| formula | symmetry | case | method | volume [Å³/atom] | expt. |
|---|---|---|---|---|---|
| B3N2P | Imm2, No. 44 | - | PBEsol | 7.6 | - |
| fcc Ca | - | under 0.5 GPa pressure | PBEsol | 39.5 | Ca (Fm-3m) at ambient pressure: volume = 43.63 Å³/atom (299 K, diffraction) |
| SeZn | - | - | rSCAN | 22.6 | volume = 22.76 Å³/atom (diffraction) |
| alpha-Ti | - | under 1.5 GPa pressure | MEAM (force field) | 17.1 | Ti (P63/mmc) at ambient pressure: volume = 17.64 Å³/atom (diffraction) |